[DFT-r2SCAN] Ti2MnAl (Pmma): mean atomic volume = 15 Å³ per atom
[DFT-r2SCAN] RbBa4Nb13O22 (I4mm): mean atomic volume = 14 Å³ per atom
[DFT-r2SCAN] K3W4O12 (Im-3m): mean atomic volume = 12 Å³ per atom
[DFT-r2SCAN] Mo3GaSi5 (P2): mean atomic volume = 14 Å³ per atom
[r²SCAN+rVV10] α-tetraphosphorus tetrasulfide: mean atomic volume = 23 Å³ per atom [experiment: volume = 23.57 Å³/atom (diffraction)]
[r²SCAN+rVV10] calcium telluride (P63/mmc): mean atomic volume = 39 Å³ per atom [experiment: CaTe (Fm-3m): volume = 31.93 Å³/atom (diffraction)]
[DFT-r2SCAN] Mg3Te2I2 (R-3m): mean atomic volume = 31 Å³ per atom
[DFT-HSE06] KCuThSeS2 (Cmcm): mean atomic volume = 27 Å³ per atom
[r²SCAN+rVV10] CuGe2SiSbTe (P3m1): mean atomic volume = 25 Å³ per atom
[r²SCAN+rVV10] VSbO5 (P212121): mean atomic volume = 15 Å³ per atom
[DFT-r2SCAN] LaNb2Al4 (I4/mmm): mean atomic volume = 19 Å³ per atom
[r²SCAN+rVV10] RbIn9As8Te2 (I-4m2): mean atomic volume = 30 Å³ per atom
[DFT-r2SCAN] Ca4Au2Se3 (P-3m1): mean atomic volume = 26 Å³ per atom
[DFT-r2SCAN] NaLiAl2Te4 (I-4): mean atomic volume = 32 Å³ per atom
[DFT-HSE06] Cu2Ta4O11 (C2/c): mean atomic volume = 12 Å³ per atom
[DFT-r2SCAN] lutetium oxyfluoride (P4/nmm): mean atomic volume = 13 Å³ per atom